LDA predicts that Ge1 O4 Sr2 (space group P2₁/c) has a computed largest gap near E_F of 3.591 eV and a computed HOMO-LUMO energy gap ΔE_HL of 3.591 eV.

LDA predicts that a neutral vacant cesium site (11-fold site) in Br5 Cd1 Cs3 (space group I4/mcm) (supercell of 36 atoms) has a computed largest gap near E_F of 3.182 eV and a computed HOMO-LUMO energy gap ΔE_HL of 0.000 eV.

HSE06 gives a sulfur-on-germanium substitution (next to 4 Sn) in Ge2 Si5 Sn3 (space group Imm2) (1 in every 6 substituted) a computed largest gap near E_F of 0.828 eV and a computed HOMO-LUMO energy gap ΔE_HL of 0.828 eV.

TPSSh gives Ga23GeSe12S12 (space group P31m) (remark: doubtful) a computed largest gap near E_F of 0.613 eV.

r2SCAN+D3(BJ)-ATM predicts that neutral hydrogen in an interstitial position in antifluorite Rb₂O (space group Fm-3m) (supercell of 24 atoms) has a computed largest gap near E_F of 1.494 eV and a computed HOMO-LUMO energy gap ΔE_HL of 0.000 eV.

r2SCAN+D3(BJ) predicts that a neutral In vacancy (site 4 of 4) in In4Al4P3As5 (space group Cm) (32-atom cell) (remark: doubtful: the moment doesn't fit the electron count, so bands are partly filled on this k-mesh) has a computed largest gap near E_F of 0.896 eV and a computed HOMO-LUMO energy gap ΔE_HL of 0.000 eV.

HSE06 predicts that Li1 P1 (space group P2₁/c) has a computed largest gap near E_F of 1.484 eV and a computed HOMO-LUMO energy gap ΔE_HL of 1.484 eV.

HSEsol gives V substituting for Hf (next to 6 S) in a sheet of Hf2SnS5Se (1 in 6) a computed largest gap near E_F of 0.924 eV, a computed HOMO-LUMO energy gap ΔE_HL of 0.924 eV, a net spin magnetic moment per cell of 1 μB and a largest local magnetic moment (spin contribution) of 1.133 μB.

LDA predicts that a strontium-on-potassium substitution in Hg1 K1 Rb1 Te1 (space group F-43m) (1 in every 8 substituted) has a computed largest gap near E_F of 1.560 eV and a computed HOMO-LUMO energy gap ΔE_HL of 0.000 eV.

HSE06 predicts that a neutral vacant oxygen site (site 3 of 4) in Ba1 O8 P2 Th1 (space group C2/c) (supercell of 48 atoms) has a computed largest gap near E_F of 5.157 eV and a computed HOMO-LUMO energy gap ΔE_HL of 5.157 eV.

r2SCAN+D3(BJ) gives neutral oxygen in an interstitial position in As1 Cs2 Li4 Sb1 (space group Pmm2) (supercell of 32 atoms) a computed largest gap near E_F of 1.179 eV and a computed HOMO-LUMO energy gap ΔE_HL of 1.179 eV.

HSEsol predicts that an aluminum-on-silicon substitution in Mg2 O4 Si1 (space group Fddd) (1 in every 4 substituted) has a computed largest gap near E_F of 4.913 eV, a computed HOMO-LUMO energy gap ΔE_HL of 0.267 eV, a net spin magnetic moment per cell of 1 μB and a largest local magnetic moment (spin contribution) of 0.197 μB. In experiments on undoped Mg2 O4 Si1 (forsterite, Pnma), the band gap is 8.8 eV.

LC-ωPBE predicts that neutral boron on the iron site in B2 Fe1 O4 (space group C2/c) (supercell of 28 atoms) (remark: not the ground state) has a computed largest gap near E_F of 8.434 eV, a computed HOMO-LUMO energy gap ΔE_HL of 8.434 eV, a net spin magnetic moment per cell of 11 μB and a largest local magnetic moment (spin contribution) of 3.582 μB.

r2SCAN gives Sc substituting for La in LaMnF5 (space group C2/c) (1 in 4) (remark: not the ground state) a computed largest gap near E_F of 3.134 eV and a computed HOMO-LUMO energy gap ΔE_HL of 3.134 eV.

DD-r2SCANH gives a copper-on-silver substitution in Ag1 C1 N1 S1 (space group Pnnm) (1 in every 8 substituted) a computed largest gap near E_F of 4.581 eV and a computed HOMO-LUMO energy gap ΔE_HL of 4.581 eV. In the lab, Ag1 C1 N1 S1 (C2/c) shows a band gap of 3.4 eV (powder, nanostructure, diffuse reflectance).

HSE06 gives neutral aluminum on the phosphorus site in Al2 In2 P1 Sb3 (space group P-4m2) (supercell of 32 atoms) a computed largest gap near E_F of 0.841 eV and a computed HOMO-LUMO energy gap ΔE_HL of 0.000 eV.